Computed values

PBE run on BaHg (Pm-3m, No. 221), +2% biaxial strain in the (001) plane finished: calculated density = 7.312 g/cc, average nearest-neighbour interatomic distance = 3.681 angstrom, smallest first-neighbour distance of mercury = 3.681 angstrom, maximum first-shell Hg–neighbour separation r_max = 3.681 angstrom, strain perpendicular to the (001) plane = -1.234 %
PBE run on InAlN2 (P3m1, No. 156) finished: calculated density = 5.314 g/cc, average nearest-neighbour interatomic distance = 1.986 angstrom, a-axis lattice constant = 3.344 angstrom, lattice constant c = 10.96 angstrom, mean bond length between the In site and its 4 nearest neighbours = 2.133 angstrom
PBEsol run on Cr2MoO9 (Cmmm, No. 65) finished: calculated density = 3.586 g/cc, average nearest-neighbour interatomic distance = 1.802 angstrom, a-axis lattice constant = 6.948 angstrom, b-axis lattice constant = 12.50 angstrom, lattice constant c = 3.669 angstrom, mean bond length between the Cr site and its 6 nearest neighbours = 1.802 angstrom
PBE run on Hf3W3CN5 (P3m1, No. 156) finished: calculated density = 14.65 g/cc, average nearest-neighbour interatomic distance = 2.196 angstrom, a-axis lattice constant = 3.145 angstrom, lattice constant c = 15.47 angstrom, mean bond length between the W site and its 6 nearest neighbours = 2.210 angstrom
r2SCAN run on NbTi3O8 (P63mc, No. 186) finished: calculated density = 4.289 g/cc, average nearest-neighbour interatomic distance = 1.956 angstrom, a-axis lattice constant = 5.934 angstrom, lattice constant c = 9.257 angstrom, shortest interatomic distance involving Nb = 1.956 angstrom
PBE run on bct Sn (I4/mmm, No. 139) finished: calculated density = 7.091 g/cc, average nearest-neighbour interatomic distance = 3.322 angstrom, a-axis lattice constant = 3.631 angstrom, lattice constant c = 4.217 angstrom, mean bond length between the Sn site and its 12 nearest neighbours = 3.425 angstrom; vs experimental value: a = 3.182, c = 5.831 Å (diffraction); Sn (white, tetragonal, I41/amd): density = 7.31 g/cm³ (298 K)
PBE+D3(BJ) run on CaZnCl4 (P2/m, No. 10) finished: calculated density = 2.813 g/cc, average nearest-neighbour interatomic distance = 2.521 angstrom, a-axis lattice constant = 6.168 angstrom, b-axis lattice constant = 3.814 angstrom, lattice constant c = 6.611 angstrom, conventional unit cell angle β = 110.2 degrees
r2SCAN run on TiPt4Al (F-43m, No. 216) finished: calculated density = 14.34 g/cc, average nearest-neighbour interatomic distance = 2.745 angstrom, a-axis lattice constant = 7.343 angstrom, mean bond length between the Pt site and its 6 nearest neighbours = 2.596 angstrom